Simulation summary

Compound, Symmetry, System, Method, Remark, Result, experiment
Ga8P3As2Sb3, Pm, +1.2% biaxial strain parallel to (100), DFT (PBE), -, lattice constant a 7.110 Å; lattice constant b 8.352 Å; lattice constant c 7.234 Å; density 4.788 g/cm³; mean distance to the nearest neighbour 2.484 Å; shortest distance from Sb to its first shell of neighbours 2.607 Å, -
In2GaAlSb4, Pmm2, -2% uniaxial strain along [010], DFT-LDA, -, lattice constant a 4.443 Å; lattice constant b 8.703 Å; lattice constant c 6.328 Å; density 5.520 g/cm³; mean distance to the nearest neighbour 2.673 Å; shortest distance from Sb to its first shell of neighbours 2.629 Å, -
Nb5Ta5Si6, I-4, +1.6% biaxial strain parallel to (001), DFT (PBE), -, lattice constant a 6.681 Å; lattice constant c 11.79 Å; density 9.706 g/cm³; mean distance to the nearest neighbour 2.594 Å; shortest distance from Nb to its first shell of neighbours 2.605 Å; longest distance from Nb to its first shell of neighbours 3.268 Å, -
SnPb2Se3, Pmmm, at 4.5 gigapascals, DFT (PBEsol), -, lattice constant a 3.589 Å; lattice constant b 7.190 Å; lattice constant c 10.79 Å; density 9.182 g/cm³; mean distance to the nearest neighbour 3.090 Å; shortest distance from Pb to its first shell of neighbours 3.106 Å, -
Si2CO6, C2, -1% biaxial strain in the (001) plane, DFT-LDA, -, lattice constant a 7.398 Å; lattice constant b 4.754 Å; lattice constant c 5.073 Å; density 3.057 g/cm³; mean distance to the nearest neighbour 1.478 Å; shortest distance from O to its first shell of neighbours 1.375 Å, -
TiNbSr2O6, P4/mmm, -, DFT (PBE), -, lattice constant a 4.007 Å; lattice constant c 8.007 Å; density 5.322 g/cm³; mean distance to the nearest neighbour 2.149 Å, -
BaSrHf2O6, P4/mmm, at 5 GPa, DFT (PBE), -, lattice constant a 4.138 Å; lattice constant c 8.276 Å; density 7.943 g/cm³; mean distance to the nearest neighbour 2.231 Å; shortest distance from O to its first shell of neighbours 2.042 Å; longest distance from O to its first shell of neighbours 2.096 Å, -
Pt4Si3Ge, Pm, -3% biaxial strain in the (001) plane, DFT (r2SCAN), -, lattice constant a 5.499 Å; lattice constant b 3.515 Å; lattice constant c 6.198 Å; density 12.99 g/cm³; mean distance to the nearest neighbour 2.419 Å; shortest distance from Pt to its first shell of neighbours 2.389 Å, -
GeSi2N4, Cc, -, DFT (PBEsol), -, lattice constant a 6.538 Å; lattice constant b 9.332 Å; lattice constant c 5.686 Å; density 4.320 g/cm³; mean distance to the nearest neighbour 1.754 Å; β of the conventional cell 125.0 °, -
NiSm3Si2, Pnma, -, DFT (PBE), -, lattice constant a 11.54 Å; lattice constant b 4.187 Å; lattice constant c 11.52 Å, -
Co2La2Ca, C2/c, -, DFT (PBE), -, lattice constant a 11.85 Å; lattice constant b 6.129 Å; lattice constant c 7.598 Å; β of the conventional cell 105.0 °, -
zincblende ZnS, F-43m, at 1.5 gigapascals, DFT (PBE), -, lattice constant a 5.414 Å; density 4.079 g/cm³; mean distance to the nearest neighbour 2.344 Å; shortest distance from S to its first shell of neighbours 2.344 Å; longest distance from S to its first shell of neighbours 2.344 Å; change in volume -2.063 %, "ZnS (F-43m) at ambient pressure: a = 5.41 Å (quoted from Landolt-Börnstein); ZnS (sphalerite, F-43m) at ambient pressure: density 4 g/cm³ (natural, 1.18 wt% Fe)"
Al3Ga3N5P, P3m1, +1% [1-100] uniaxial strain, DFT (PBE), -, lattice constant a 3.289 Å; lattice constant c 16.15 Å; density 4.319 g/cm³; mean distance to the nearest neighbour 1.977 Å; shortest distance from P to its first shell of neighbours 2.224 Å; longest distance from P to its first shell of neighbours 2.390 Å, -
SnVS4, P3m1, -0.5% biaxial strain parallel to (0001), PBE+D3(BJ), -, lattice constant a 3.453 Å; lattice constant c 11.45 Å; density 4.182 g/cm³; mean distance to the nearest neighbour 2.464 Å; shortest distance from V to its first shell of neighbours 2.400 Å; longest distance from V to its first shell of neighbours 2.406 Å, -
InSc4N5, R-3m, +1.5% biaxial strain parallel to (10-10), DFT (PBE), -, lattice constant a 3.225 Å; lattice constant c 39.87 Å; density 5.004 g/cm³; mean distance to the nearest neighbour 2.264 Å; shortest distance from N to its first shell of neighbours 2.247 Å; longest distance from N to its first shell of neighbours 2.362 Å, -
Ga3AlP4, R3m, at 4.5 GPa, DFT (PBE), -, lattice constant a 3.827 Å; lattice constant c 74.96 Å; density 3.773 g/cm³; mean distance to the nearest neighbour 2.342 Å; shortest distance from Ga to its first shell of neighbours 2.341 Å; longest distance from Ga to its first shell of neighbours 2.348 Å, -
Zr2Hf3C2N3, R3m, -, DFT (PBE), -, lattice constant a 3.260 Å; lattice constant c 39.89 Å; density 10.64 g/cm³; mean distance to the nearest neighbour 2.282 Å; shortest distance from N to its first shell of neighbours 2.251 Å; longest distance from N to its first shell of neighbours 2.372 Å, -
Ti5Cr2Rh, I4/mcm, -, DFT (PBE), -, lattice constant a 9.731 Å; lattice constant c 5.226 Å, -
BiSb3Se3Te3, R3m, -, PBE+D3(BJ), -, lattice constant a 4.176 Å; lattice constant c 57.94 Å; density 6.798 g/cm³; mean distance to the nearest neighbour 2.951 Å, -
Zn3Cr4DyO12, Im-3, -, PBE+U, -, lattice constant a 7.427 Å, -
Al8TaTi3, Imm2, -2% biaxial strain parallel to (010), DFT (PBEsol), -, lattice constant a 3.851 Å; lattice constant b 3.998 Å; lattice constant c 23.71 Å; density 4.917 g/cm³; mean distance to the nearest neighbour 2.681 Å; shortest distance from Ta to its first shell of neighbours 2.698 Å, -
Sn2Co3Ag3, R3m, non-spin-polarized, DFT (PBE), -, lattice constant a 4.430 Å; lattice constant c 22.16 Å; density 9.758 g/cm³; mean distance to the nearest neighbour 2.655 Å, -
PbZrS, P4/nmm, -4.5% biaxial strain parallel to (001), DFT (PBEsol), -, lattice constant a 3.796 Å; lattice constant c 8.311 Å; density 9.164 g/cm³; mean distance to the nearest neighbour 2.654 Å; shortest distance from S to its first shell of neighbours 2.638 Å; longest distance from S to its first shell of neighbours 2.765 Å, -
GaRe3, Cmcm, at 6 gigapascals, DFT (PBE), -, lattice constant a 2.814 Å; lattice constant b 11.30 Å; lattice constant c 7.430 Å; density 17.67 g/cm³; mean distance to the nearest neighbour 2.624 Å; mean distance from the Ga site to its 6 nearest neighbours 2.637 Å, -
MnCd4Se5, R3m, at 2 gigapascals, DFT (PBEsol), -, lattice constant a 4.228 Å; lattice constant c 51.42 Å; density 5.630 g/cm³; mean distance to the nearest neighbour 2.567 Å, -
SbGaSe2Te, Cm, +3.6% [001] uniaxial strain, PBE+D3(BJ), doubtful, lattice constant a 18.47 Å; shortest distance from Ga to its first shell of neighbours 2.603 Å; longest distance from Ga to its first shell of neighbours 2.921 Å, -
AgCuAl3, Cm, -, DFT (r2SCAN), -, lattice constant a 8.805 Å; lattice constant b 2.882 Å; lattice constant c 6.910 Å; density 5.518 g/cm³; mean distance to the nearest neighbour 2.642 Å; β of the conventional cell 120.0 °, -
Ga3NSe3, P-62m, at 3 GPa, PBE+D3(BJ), -, lattice constant a 7.234 Å; lattice constant c 3.624 Å; density 4.652 g/cm³; mean distance to the nearest neighbour 2.046 Å; shortest distance from Ga to its first shell of neighbours 1.841 Å; longest distance from Ga to its first shell of neighbours 1.841 Å, -
CrWB2, Amm2, +1.2% biaxial strain in the (100) plane, DFT-LDA, -, lattice constant a 2.951 Å; lattice constant b 3.065 Å; lattice constant c 8.208 Å; density 11.52 g/cm³; mean distance to the nearest neighbour 2.010 Å; shortest distance from B to its first shell of neighbours 1.785 Å, -
AgLi2Cl3, Immm, +2.4% biaxial strain parallel to (100), DFT (PBEsol), -, lattice constant a 3.591 Å; lattice constant b 5.363 Å; lattice constant c 11.46 Å; density 3.434 g/cm³; mean distance to the nearest neighbour 2.559 Å; shortest distance from Li to its first shell of neighbours 2.513 Å, -
TaNbTi2Si4, Pmmm, +0.8% biaxial strain parallel to (010), DFT (PBE), -, lattice constant a 3.605 Å; lattice constant b 4.519 Å; lattice constant c 7.598 Å; density 6.464 g/cm³; mean distance to the nearest neighbour 2.602 Å; shortest distance from Si to its first shell of neighbours 2.584 Å, -
PtRuRe2Si2, Pmn2_1, +0.8% biaxial strain parallel to (010), DFT (PBEsol), -, lattice constant a 3.973 Å; lattice constant b 5.790 Å; lattice constant c 7.146 Å; density 14.64 g/cm³; mean distance to the nearest neighbour 2.368 Å; shortest distance from Re to its first shell of neighbours 2.426 Å, -